First-principles data

Calculations on AgCo4 [I4/m] (+3% biaxial strain in the (001) plane) with LDA yield a density of states within about 0.2 eV of the Fermi energy of 1.031 states/eV per atom, a spin polarization near the Fermi level of -68.69 % and a maximum local spin moment of 1.629 μB.
Calculations on O [P42/mnm] with r2SCAN+D3(BJ) yield an absorption edge at α = 10 μm⁻¹ of 6.559 eV, a R at 589 nm of 2.885 %, a n at 589 nm of 1.409, a 589 nm extinction coefficient of 0.000, a n at 193 nm of 1.910 and a 193 nm extinction coefficient of 0.081. Experiment gives O2 (solid) a refractive index of 1.25 (4 K).
With PBEsol, we obtain for tetragonal Ti<sub>4</sub>RuAu [P4/mmm, no. 123] (uniaxial strain ε = +2.4% along [001]) (remark: doubtful) an E<sub>strained</sub> − E<sub>unstrained</sub> of 2.744 meV/atom.
With optB88-vdW, we obtain for trigonal SrScNi<sub>2</sub>Ga<sub>2</sub> [P-3m1, no. 164] a calculated band gap of 0.00 eV.
With PBEsol, we obtain for 15R-carborundum [R3m, no. 160] (uniaxial strain ε = -0.8% along [1-100]) a mean atomic volume of 10.3 Å³ per atom. Experimentally, unstrained SiC (P3m1) has a volume of 10.35 Å³/atom (diffraction).
Calculations on carbon dioxide-III [Cmce, no. 64] with r2SCAN+rVV10 yield a mean atomic volume of 13.0 Å³ per atom. Experimentally, CO2 (Pa-3) has a volume of 14.82 Å³/atom (150 K, diffraction).
With BEEF-vdW, we obtain for trigonal CsYMnCl<sub>6</sub> [P-31m, no. 162] a m<sub>e</sub>* of 3.16 m0.
With PET-OMat-S (machine-learned potential), we obtain for rhombohedral Zr<sub>2</sub>IrCo [R-3m, no. 166] a mean atomic volume of 17.3 Å³ per atom.
Calculations on monoclinic Y<sub>6</sub>ScAlN<sub>8</sub> [P2/m, no. 10] with LDA (remark: doubtful: it includes the strain energy of another functional's geometry) yield a formation energy of -1.92 eV per atom.
Calculations on tetragonal Ca<sub>2</sub>MgGeN [P4/mmm, no. 123] with HSE06 (remark: doubtful) yield a C<sub>33</sub> of 146.9 GPa.
Calculations on trigonal Pb<sub>2</sub>VMo<sub>2</sub>Se<sub>10</sub> [P-3m1, no. 164] (at the lattice parameters of Sn<sub>2</sub>VMo<sub>2</sub>Se<sub>10</sub>) with rVV10 yield a mean nearest-neighbor separation of 2.706 Å and a mean distance between the lead site and the 6 closest atoms of 3.000 Å.
Calculations on orthorhombic Pd<sub>5</sub>Ga [Pmmn, no. 59] with PET-OMAD-S (machine-learned potential) (remark: without LO-TO splitting) yield a highest phonon wavenumber at q = 0 (without LO–TO splitting) of 222 cm-1.
Calculations on tetragonal Cr<sub>8</sub>Os [I4/mmm, no. 139] with PET-OMat-S (machine-learned potential) yield a mean atomic volume of 12.0 Å³ per atom.
With r2SCAN+rVV10, we obtain for NiTa2F12 [P-1] a lattice parameter along the a axis of 4.928 Å, a lattice constant b of 5.335 Å, a lattice parameter c of 8.636 Å, a ρ<sub>calc</sub> of 5.570 g/cm^3 and a mean nearest-neighbor separation of 1.908 Å.
With LDA, we obtain for CdHfF6 [P4/mmm] (-1.5% biaxial strain in the (001) plane) an E<sub>strained</sub> − E<sub>unstrained</sub> of 7.541 meV/atom and an average in-plane normal stress (+ tensile, − compressive) of -4.366 GPa.
Calculations on an ultrathin sheet of ReSeTe with r2SCAN+rVV10 yield a mean nearest-neighbor separation of 2.587 Å, a vertical distance between the top and bottom atoms of 10.99 Å, a lattice parameter along the a axis of 3.292 Å and a mean distance between the rhenium site and the 6 closest atoms of 2.638 Å.